Computed values

With HSEsol, we obtain for full-Heusler Ni2SnV an energy of formation of -0.32 eV per atom. With vdW-DF-cx, we obtain for γ-Si3N4 (Fd-3m) an energy of formation of -1.15 eV per atom. When it is measured, the formation enthalpy is -776 kJ/mol (powder, oxide melt drop solution calorimetry). With revPBE+D3, we obtain for α-pentatantalum trisilicide an energy of formation of -0.76 eV per atom. In the lab, it shows a formation enthalpy of -76 kcal/mol (298 K). With PBE, we obtain for spinel CoCr2O4 (Fd-3m) an energy of formation of -1.66 eV per atom. When it is measured, the formation enthalpy is -1437.5 kJ/mol (298.15 K). With LAK, we obtain for Be4H2O9Si2 (No. 36) an energy of formation of -2.66 eV per atom. With rVV10, we obtain for hauerite (MnS2) (Pa-3) an energy of formation of -0.51 eV per atom. Experiment gives MnS2 (Pa-3) a formation enthalpy of -223.8 kJ/mol (hauerite, 298 K). Calculations on Eu3S9Sb4 (No. 62) with RPBE (remark: it relaxed far from the starting structure) yield an energy of formation of -0.91 eV per atom. With r2SCAN+D4, we obtain for Re4Si7 (No. 8) an energy of formation of -0.45 eV per atom. Calculations on CeRu2Si2 (No. 139) with r2SCAN+D3 yield an energy of formation of -0.95 eV per atom. Calculations on L12 AlZr3 with r2SCANh yield an energy of formation of -0.30 eV per atom. Calculations on T′-Nd2CuO4 (I4/mmm) with revPBE yield an energy of formation of -2.39 eV per atom. Calculations on CaMgSi (calcium magnesium silicide) (No. 62) with vdW-DF3-opt2 yield an energy of formation of -0.49 eV per atom. Calculations on β-RuP4 (P-1) with HSEsol yield an energy of formation of -0.66 eV per atom. Calculations on NaCl-type lanthanum monoselenide with HSE06 yield an energy of formation of -2.21 eV per atom. In the lab, LaSe (Fm-3m) shows a formation enthalpy of -398.5 kJ/mol (298.15 K, derived from measured atomisation enthalpy, Knudsen effusion mass spectrometry). Calculations on tetragonal strontium acetylide (No. 139) with B3LYP yield an energy of formation of -0.23 eV per atom. In the lab, SrC2 (I4/mmm) shows a formation enthalpy of -75 kJ/mol (tetragonal, 298.15 K). With r2SCAN, we obtain for Nb3Au (Pm-3n) an energy of formation of -0.13 eV per atom. With rev-vdW-DF2, we obtain for chalcopyrite cadmium germanium diarsenide an energy of formation of -0.07 eV per atom. In experiments on it, the formation enthalpy is -64.8 kJ/mol. With PBE, we obtain for N8Si5Sr2 (No. 31) an energy of formation of -1.16 eV per atom. With revTPSS, we obtain for cubic perovskite rubidium cobalt trifluoride an energy of formation of -2.19 eV per atom. With r2SCAN, we obtain for orthorhombic CZSiS an energy of formation of -0.68 eV per atom. With revPBE, we obtain for CdCsTe3Tm (No. 63) an energy of formation of -1.09 eV per atom. With revPBE, we obtain for La10OSe14 (No. 142) an energy of formation of -2.08 eV per atom. With optB88-vdW, we obtain for CoSnTi (No. 216) an energy of formation of -0.34 eV per atom. Calculations on CsSnI3 (caesium tin iodide) (No. 62) with SCAN (remark: it relaxed far from the starting structure) yield an energy of formation of -1.01 eV per atom. Calculations on EuO (Fm-3m) with HSEsol yield an energy of formation of -2.86 eV per atom. Experiment gives it a formation enthalpy of -592 kJ/mol (298 K). Calculations on willemite-type zinc orthogermanate with optB86b-vdW yield an energy of formation of -1.66 eV per atom. Calculations on L12 Cu3Pd (No. 221) with PBE+D3 yield an energy of formation of -0.09 eV per atom. With HSE06, we obtain for YCl3 (yttrium trichloride) (No. 12) an energy of formation of -2.51 eV per atom. In experiments on it, the formation enthalpy is -1001 kJ/mol. With BLYP, we obtain for InMnNi2 (No. 225) an energy of formation of -0.03 eV per atom. In experiments on InMnNi2 (Fm-3m), the formation enthalpy is -98 kJ/mol (give or take 0.021, by direct reaction calorimetry). With B3LYP, we obtain for Cu2O2Pb (No. 15) an energy of formation of -0.88 eV per atom. Calculations on Li4GeS4 (Pnma) with r2SCAN+rVV10 yield an energy of formation of -1.21 eV per atom. With PBE, we obtain for CsDyTe3Zn (No. 63) an energy of formation of -1.11 eV per atom.